When monoclinic Pt3TeSSe4 (No. 8) (P = 2 GPa) is calculated with r2SCAN+D3(BJ), the electronic DOS in a window of about ±0.2 eV centered on the Fermi energy is 0.169 states/eV per atom.
When trigonal K3Sb2Cl9 (No. 150) is calculated with mBJ, the harmonic mean of the directional hole effective masses is 0.903 m_e.
We ran PET-OMAD-S (machine-learned potential) on tetragonal TaVS5 (No. 107) and found that its mean atomic volume is 30.8 A^3/atom.
When hcp Rh (P63/mmc) is calculated with DFT-r2SCAN (remark: without LO-TO splitting), the highest Γ-point phonon frequency is 246 cm-1.
When orthorhombic WMo (No. 67) (+2% biaxial strain parallel to (100)) is calculated with DFT-r2SCAN, the mean atomic volume is 16.2 A^3/atom.
We ran GFN1-xTB (tight binding) on rhombohedral Al2PAs (No. 160) and found that its mean atomic volume is 21.4 A^3/atom.
We ran DFT-PBE on rhombohedral perovskite potassium metaniobate ([0001] axis strained uniaxially by +1%) (remark: without LO-TO splitting) and found that its highest Γ-point phonon frequency is 596 cm-1. Measurements on unstrained KNbO3 (R3m) find a highest zone-centre phonon of 600 cm⁻¹ (A1(TO) frequency).
When HfGeSi2O8 (I-4m2) (-2% biaxial strain in the (001) plane) is calculated with PBE0, the calculated E_g is 4.25 eV.